Simulation summary

PW91 run on rhombohedral AgMo (space group R3̄m) (remark: doubtful) finished: average electron speed at the Fermi level = 5.763 10⁵ m/s
PBE+D3(BJ) run on trigonal Pt₂SSe₃ (space group P3m1), under uniaxial strain of +2.4% in the [112̄0] direction finished: V/N = 19.2 Å³/atom
DFT-PBE run on rhombohedral Fe₆V₇ (space group R3̄m) finished: net magnetization = 0.39 μB per atom
DFT-r2SCAN run on 4H-CSi (space group P6₃mc), initial symmetry P63mc, configuration 1 finished: V/N = 10.3 Å³/atom; vs measured: CSi (R3m): volume = 10.33 Å³/atom (diffraction)